Calculated properties

| crystal | symmetry | method | calculated band gap [eV] | experiment |
|---|---|---|---|---|
| CuGe₂P₃ | Cc | HSE06 hybrid DFT | 0.65 | CuGe2P3 (phase not stated): band gap 0.9 eV (298 K) |
| CaScTcH6 | F-43m | HSE06 hybrid DFT | 2.86 | - |
| ordered InTe₀.₂₅Se₀.₇₅ | P3m1 | r2SCAN+rVV10 | 0.66 | - |
| RbCdIn7 | P4/mmm | r2SCAN+rVV10 | 0.00 | - |
| Nb₂BiNaO₇ | P2₁2₁2₁ | HSE06 hybrid DFT | 3.99 | - |
| alpha-YSF | P4/nmm | HSE06 hybrid DFT | 2.23 | - |
| BeLiAs | Pnma | HSE06 hybrid DFT | 1.64 | - |
| CuAg₂AsS₄ | I4̄ | HSE06 hybrid DFT | 1.34 | - |
| TaCuRb₂S₄ | Fddd | r2SCAN meta-GGA | 2.60 | - |
| HgTeF₆ | R3 | r2SCAN+D4 | 3.09 | - |
| NO₂Cl | P2₁ | HSE06 hybrid DFT | 4.70 | - |
| InHg₂Mg₂ | I4mm | DFT (PBE) | 0.00 | - |
| SrGe₃ | Pm3̄m | r2SCAN meta-GGA | 0.00 | SrGe3 (I4/mmm): band gap 0 eV (a metal, no gap) |
| Ba2HgP2 | Ibam | HSE06 hybrid DFT | 1.10 | - |
| MoV₄O₁₃ | Pmm2 | HSE06 hybrid DFT | 2.40 | - |
| TaNaO₂F₂ | Pnc2 | HSE06 hybrid DFT | 5.03 | - |
| Y₄SiCl₆ | Pbam | r2SCAN+rVV10 | 0.00 | - |
| SnCa₃O | R3̄m | HSE06 hybrid DFT | 1.02 | - |
| Na₂N₂O₅ | P1 | HSE06 hybrid DFT | 4.35 | - |
| RhMgY₂ | Fm3̄m | r2SCAN meta-GGA | 0.00 | - |
| NaBiZn2Te4 | P-3m1 | DD-r2SCANH with spin-orbit coupling | 1.15 | - |
| Sn₁₇In₂ | R3 | HSE06 hybrid DFT | 0.00 | - |
| CsNbS2 | P63/mmc | HSE06 hybrid DFT | 0.59 | - |
| BaSnGe3O9 | P-6c2 | r2SCAN meta-GGA | 3.72 | - |